First-principles data

SrCa8P in No. 164 was studied in r²SCAN, where its E_f equals -0.29 eV/atom. Within r²SCAN, AcBiOS2 in No. 12 is found to have an electron density-of-states effective mass of 1.58 m₀, a lightest principal electron mass of 0.29 m₀, a heaviest principal electron mass of 35.81 m₀, an energy separation to the next conduction band at the CBM of 0.11 eV, a valence-band DOS effective mass of 3.51 m₀ and an effective hole mass m_h* along the direction of smallest mass of 1.50 m₀. Within r²SCAN, NaBe4P3 in No. 166 is found to have an optical dielectric constant of 7.60. Y2Bi4O9 in C222 was studied in HSE06, where its computed band gap equals 1.45 eV. orthorhombic LaTaO4 was studied in r²SCAN+rVV10, where its static dielectric constant ε_0 equals 44.3. In the lab, LaTaO4 (monoclinic P21/c) shows a static permittivity of 21.2 (ceramic, 300 K, infrared reflectivity fit). Within HSE06, NaCaInSb2 in Cmc21 is found to have a cell volume per atom of 29.2 Å³/atom. Within r²SCAN+rVV10, Cs2UO4 in No. 139 is found to have a cell volume per atom of 20.2 Å³/atom. Within r²SCAN, LaIr3Si2 in No. 191 is found to have a ρ of 12.70 g/cm3 and a DOS at E_F of 0.25 per eV per atom.